DFT results

With r2SCAN, we obtain for LaYAgCu in P4mm an electronic DOS in a window of about ±0.2 eV centered on the Fermi energy of 0.784 states/eV per atom, a Fermi-surface average of vF of 4.213 10⁵ m/s, a directionally averaged bare plasma frequency of 4.564 eV, an intraband plasma frequency ωp (E ∥ ab) of 4.877 eV, a Drude ħω_p (c-axis component) of 3.865 eV and a product of resistivity and electron mean free path, averaged over directions of 12.72 10⁻¹⁶ Ω m².

Calculations on orthorhombic CdHg3SeTe3 in Amm2 with PET-OMat-S+D3(BJ) (machine-learned potential) (remark: without LO-TO splitting) yield a highest-frequency Γ mode without LO–TO splitting of 160 1/cm.

With PBEsol, we obtain for tetragonal ZrCuAg2 in I-4m2 an electronic DOS in a window of about ±0.2 eV centered on the Fermi energy of 0.754 states/eV per atom, a Fermi-surface average of vF of 4.053 10⁵ m/s, a shear modulus (VRH average) of 27.78 GPa, a polycrystalline Young's modulus (Hill) of 77.99 GPa, a directionally averaged bare plasma frequency of 4.763 eV and a product of resistivity and electron mean free path, averaged over directions of 10.11 10⁻¹⁶ Ω m².

Calculations on TiCrC2 in R3m with PBEsol yield an E_f of -0.46 eV atom⁻¹.

Calculations on orthorhombic ZrBiSe in Immm (on the lattice of ZrSbSe) with HSE06 yield a calculated band-gap energy of 0.00 eV.

With MS2, we obtain for rhombohedral Pd3Si2 in R-3m (+1.2% biaxial strain in the (0001) plane) an electronic DOS in a window of about ±0.2 eV centered on the Fermi energy of 0.480 states/eV per atom.

Calculations on rhombohedral PbCdSe2 in R3m with r2SCAN (remark: without LO-TO splitting) yield a highest-frequency Γ mode without LO–TO splitting of 184 1/cm.

Calculations on tetragonal Ba3AlO4F in I4/mcm with HSE06 (remark: doubtful: it includes the strain energy of another functional's geometry) yield an E_f of -3.08 eV atom⁻¹.

Calculations on rhombohedral CuGeAsTe in R3m with r2SCAN yield a unit-cell parameter a of 4.112 angstrom, a c of 20.11 angstrom, a D_calc of 5.728 g cm⁻³ and a mean NN distance of 2.438 angstrom.

Calculations on SnSe in Fmm2 (at 1 GPa) with rVV10 (remark: without LO-TO splitting) yield a highest-frequency Γ mode without LO–TO splitting of 157 1/cm.

Calculations on hexagonal ordered GaTe0.5S0.5 in P63mc (at 4 GPa) with HSE06+D3 (remark: without LO-TO splitting) yield a highest-frequency Γ mode without LO–TO splitting of 338 1/cm.

With TPSSh, we obtain for cubic TiRhBi in F-43m an average volume per atom of 20.0 A^3/atom.

Calculations on ε-Bi2O3 with PBEsol (remark: without LO-TO splitting) yield a highest-frequency Γ mode without LO–TO splitting of 584 1/cm.

Calculations on double perovskite LiLa2NbO6 (+1.5% shear strain between [001] and [010]) with PBEsol yield a calculated band-gap energy of 3.45 eV.

Calculations on trigonal Ru2Ni in P-3m1 with TM yield an average volume per atom of 12.7 A^3/atom.

With r2SCAN+rVV10, we obtain for W4Se5Te3 in P3m1 an average volume per atom of 22.4 A^3/atom.

With PET-OMAD-S+D3(BJ) (machine-learned potential), we obtain for orthorhombic LiBaN in Pnma an average volume per atom of 17.2 A^3/atom.

Calculations on RbCs2OCl in P4/mbm with LDA yield an E_f of -1.57 eV atom⁻¹.

Calculations on hexagonal Ti3IrGa5 in P-62m with HSE06 yield a calculated band-gap energy of 0.00 eV.

With PBEsol, we obtain for rhombohedral Zr2SiN in R-3m an average volume per atom of 15.3 A^3/atom.

Calculations on cubic NbRu3B in Pm-3m with rev-vdW-DF2 yield an electronic DOS in a window of about ±0.2 eV centered on the Fermi energy of 0.316 states/eV per atom.

With r2SCAN, we obtain for α-Ga2O3 (-3.6% biaxial strain in the (10-10) plane) a low-frequency dielectric constant of 13.1. In experiments on Ga2O3 (alpha, corundum, R-3c), the static permittivity is 18.01 (film, along c, 300 K, infrared ellipsometry with LST relation).

Calculations on Na2SrPbI6 in R3 with PET-OMat-S (machine-learned potential) yield a lowest zone-center optical phonon frequency (negative if imaginary) of 32.61 1/cm.

Calculations on hexagonal ScCuSn in P63mc with HISS yield a calculated band-gap energy of 0.00 eV.

Calculations on trigonal Fe2Co in P-3m1 (+3% biaxial strain in the (0001) plane, other dimensions held) with PBEsol+DMFT yield a calculated band-gap energy of 0.00 eV.

With vdW-DF3-opt2, we obtain for tetragonal NbAs in I41md (+2% biaxial strain in the (110) plane, other dimensions held) (remark: without LO-TO splitting) a highest-frequency Γ mode without LO–TO splitting of 257 1/cm. As measured, NbAs (I41md) has a highest zone-centre phonon of 268 cm⁻¹ (at room temperature, by Raman spectroscopy, on a single crystal).

With mBEEF, we obtain for hexagonal Ti3Ir2CoAl3 in P-62m a magnetization M of 0.05 μ_B/atom.

Calculations on tetragonal Mo2IrRh in P4/mmm with r2SCAN yield an average volume per atom of 14.6 A^3/atom.

With r2SCAN, we obtain for orthorhombic Na2ZnSiS2Se2 in Fmm2 a low-frequency dielectric constant of 7.1.

Calculations on orthorhombic CaScZn4 in Pmmm (+2% biaxial strain in the (001) plane) with r2SCAN+D3(BJ) yield an electronic DOS in a window of about ±0.2 eV centered on the Fermi energy of 0.529 states/eV per atom, a total energy per atom referenced to zero strain of 6.183 meV atom⁻¹ and an average in-plane normal stress (+ tensile, − compressive) of 2.601 GPa.

Calculations on triclinic Ag2InAlSeS3 in P1 with PBEsol yield a lowest zone-center optical phonon frequency (negative if imaginary) of 26.73 1/cm.

Calculations on Ti2MoC2Si in P63mc with r2SCAN yield a calculated band-gap energy of 0.00 eV.